DFT results

Experimentally, unstrained NbAs (I41md) has a volume of 17.39 Å³/atom (diffraction). With PET-OMat-S (machine-learned potential), we obtain for NbAs (I41md) (-2.25% uniaxial strain along [110]) a V/N of 18 Å³/atom. With MACE-MPA-0 (machine-learned potential), we obtain for ZrAgSi (I4/mmm) a V/N of 18 Å³/atom. Calculations on Ga3In2As3Sb2 (R3m) (uniaxial strain ε = -0.75% along [0001]) with PET-OMat-S+D3(BJ) (machine-learned potential) yield a V/N of 27 Å³/atom. Calculations on Pb2Mg2S3Se (Cmm2) with PBEsol yield a V/N of 29 Å³/atom.